Calculated properties

orthorhombic Al$_7$P$_6$As (Imm2, no. 44) by DFT-HSE06 -> computed largest gap near E$_F$ 2.120 eV, computed occupied-unoccupied gap 2.120 eV
wurtzite-stannite Cu$_2$MgSiSe$_4$, Pt$_{Si}$, 1 out of 4 by RS-DDH+SOC -> computed largest gap near E$_F$ 0.815 eV, computed occupied-unoccupied gap 0.756 eV
trigonal Zn$_3$Mg$_3$S$_4$Se$_2$ (P3m1, no. 156), Sb$_{Zn}$ (site 2 of 3), 1 out of 12 by DFT-PBEsol (remark: doubtful) -> computed largest gap near E$_F$ 0.634 eV
monoclinic strontium molybdate (C2/c, no. 15), Zr$_{Mo}$, 1 out of 4 by DFT-PBEsol (remark: doubtful: it relaxed to a cell whose proportions differ from the given one's by over 8%) -> computed largest gap near E$_F$ 3.158 eV, computed occupied-unoccupied gap 0.000 eV
orthorhombic ZrTeS$_4$ (Pmn2$_1$, no. 31), As$_{S}$ (site 1 of 4), 1 out of 16 by HSE06+D3(BJ) -> computed largest gap near E$_F$ 1.163 eV, computed occupied-unoccupied gap 0.000 eV
Cd3SeTe2 (Cm) by DFT-HSE06 -> computed largest gap near E$_F$ 1.348 eV, computed occupied-unoccupied gap 1.348 eV
Mg2Cd3Se3Te2 (Cm) by TASK -> computed largest gap near E$_F$ 1.681 eV, computed occupied-unoccupied gap 1.681 eV
HP2-silicon disulfide, Rh$_{Si}$ (site 3 of 3), 1 out of 12 by DFT-r2SCAN (remark: doubtful) -> computed largest gap near E$_F$ 0.948 eV
rhombohedral bismuth selenide (R$\bar{3}$m, no. 166) by GW (G₀W₀@r²SCAN) -> computed largest gap near E$_F$ 0.601 eV, computed occupied-unoccupied gap 0.601 eV [observed: band gap = 0.3 eV (298 K)]
ilmenite-type magnesium metagermanate, Co$_{Mg}$, 1 out of 8 by EV93 -> computed largest gap near E$_F$ 1.232 eV, computed occupied-unoccupied gap 1.232 eV [observed: undoped MgGeO3 (Pbca): optical gap = 5.68 eV (polycrystal, 295 K, diffuse reflectance)]
monoclinic BaI$_2$O$_6$ (C2/c, no. 15), Cl$_{O}$ (site 3 of 3), 1 out of 24 by RS-DDH (remark: doubtful) -> computed largest gap near E$_F$ 2.759 eV
Cd4HgZn3Se8 (P3m1), neutral Hg-on-Zn antisite (site 2 of 3), 48-atom cell by DFT-HSE06 -> computed largest gap near E$_F$ 1.094 eV, computed occupied-unoccupied gap 1.094 eV
hexagonal ordered WSe$_{1.5}$Te$_{0.5}$ (P$\bar{6}$m2, no. 187) by HSE06+D3(BJ) -> computed largest gap near E$_F$ 1.032 eV, computed occupied-unoccupied gap 1.032 eV
double perovskite Ba2MoNiO6 (Fm-3m) by DFT-HSE06 (remark: not the ground state) -> computed largest gap near E$_F$ 3.303 eV, computed occupied-unoccupied gap 3.303 eV, maximum spin magnetic moment on a single atom 1.772 μ_B [observed: ordered moment = 2.04 μB (for Ni, by neutron diffraction, on a powder)]
tetragonal Bi$_3$O$_4$Br (P4/mmm, no. 123) by DFT-r2SCAN -> computed largest gap near E$_F$ 1.358 eV, computed occupied-unoccupied gap 1.358 eV
Ca2SnO4 (Pbam), Ag substituting for Ca, 1 in 8 by DFT-HSE06 (remark: doubtful) -> computed largest gap near E$_F$ 2.038 eV [observed: undoped Ca2SnO4 (Pbam): band gap = 5.05 eV]
monoclinic ordered InP$_{0.75}$As$_{0.25}$ (Pm, no. 6) by HISS -> computed largest gap near E$_F$ 1.456 eV, computed occupied-unoccupied gap 1.456 eV
PdN$_2$O$_6$, V$_{N}^{×}$ in a sheet, supercell of 36 atoms by PBEsol+SOC -> computed largest gap near E$_F$ 0.896 eV, computed occupied-unoccupied gap 0.896 eV
trigonal ordered Hf$_{0.8}$Ti$_{0.2}$S$_2$ (P$\bar{3}$m1, no. 164), V$_{S}^{×}$ (site 1 of 5), supercell of 45 atoms by r²SCAN+D3(BJ)-ATM -> computed largest gap near E$_F$ 0.613 eV, computed occupied-unoccupied gap 0.000 eV
Mg2SiO4 (P-3m1), Mn substituting for Si, 1 in 6 by r²SCAN+rVV10 -> computed largest gap near E$_F$ 1.364 eV, computed occupied-unoccupied gap 1.364 eV [observed: undoped Mg2SiO4 (forsterite, Pnma): band gap = 8.4 eV (single crystal)]
tetragonal CaCsHF$_2$ (P4/mmm, no. 123) by DSH -> computed largest gap near E$_F$ 7.559 eV, computed occupied-unoccupied gap 7.559 eV
tetragonal platinum(II) sulfide (P4$_2$/m, no. 84), Ca$_{Pt}$ (site 3 of 3), Ca doping level: 6.25% by DFT-HSE06 -> computed largest gap near E$_F$ 1.365 eV, computed occupied-unoccupied gap 1.365 eV [observed: undoped PtS (P42/mmc): band gap = 0.64 eV (thermal gap)]
InGaZnO4 (Cmcm) by DFT-HSE06 -> computed largest gap near E$_F$ 2.754 eV, computed occupied-unoccupied gap 2.754 eV [observed: InGaZnO4 (R-3m): band gap = 3.27 eV (powder, optical gap)]
Mg3Cd2Zn3O8 (Pm), Li substituting for Zn (site 3 of 3), 1 in 6 by DFT-HSE06 -> computed largest gap near E$_F$ 2.330 eV, computed occupied-unoccupied gap 0.000 eV
BSi2P (I-42d), Ga substituting for B, 1 in 10 by DFT-HSE06 -> computed largest gap near E$_F$ 0.901 eV, computed occupied-unoccupied gap 0.901 eV
monoclinic Al$_4$GaInAs$_6$ (Cm, no. 8) by HLE17 -> computed largest gap near E$_F$ 1.345 eV, computed occupied-unoccupied gap 1.345 eV
BaS3 (P21212) by DFT (LDA) -> computed largest gap near E$_F$ 0.924 eV, computed occupied-unoccupied gap 0.924 eV [observed: BaS3 (P-421m): band gap = 2.51 eV (nanostructure, diffuse reflectance)]
orthorhombic barium digermanide (Pnma, no. 62) by DFT-HSE06 -> computed largest gap near E$_F$ 1.110 eV, computed occupied-unoccupied gap 1.110 eV [observed: band gap = 1.0 eV (orthorhombic)]
ZnCs2S2 (Ibam), neutral interstitial helium (He_i), 30-atom cell by DFT-HSE06 -> computed largest gap near E$_F$ 3.717 eV, computed occupied-unoccupied gap 3.717 eV
Hf3TiS2Se6 (C2/m) by B1WC -> computed largest gap near E$_F$ 0.858 eV, computed occupied-unoccupied gap 0.858 eV
monoclinic tritin tetroxide (P2$_1$/c, no. 14), As$_{O}$ (site 1 of 2), 1 out of 16 by HSE06+D3(BJ) (remark: doubtful: the moment doesn't fit the electron count, so bands are partly filled on this k-mesh) -> computed largest gap near E$_F$ 1.038 eV, computed occupied-unoccupied gap 0.000 eV, total magnetic moment per cell 0.750 μ_B, maximum spin magnetic moment on a single atom 0.124 μ_B [observed: Sn3O4 (P21/c): band gap = 2.61 eV (nanostructure, diffuse reflectance)]
SnSi2Ge3 (Cc), Sb substituting for Sn, 1 in 6 by DFT-PBEsol -> computed largest gap near E$_F$ 0.256 eV, computed occupied-unoccupied gap 0.000 eV